DFT results

crystal, symmetry, system, functional, remark, maximum local spin moment [μ_B], observed
CrSiTe3, "R-3, No. 148", -, r2SCAN+rVV10, -, 3.315, "ordered moment 2.86 μB (layered rhombohedral, single crystal, for Cr, 2 K, dc magnetization)"
Sc6InAlN8, Pmmm, "neutral Sc vacancy (site 3 of 3), 32-atom cell", PBE, -, 0.090, -
Al2CS, P3m1, "Sn substituting for Al (4-fold site), 1 in 18", SCAN, -, 0.218, -
HfThSi2O8, "I-4m2, No. 119", "F_O center (site 1 of 2), substituted fraction x = 1/24", PBEsol, doubtful, 0.208, -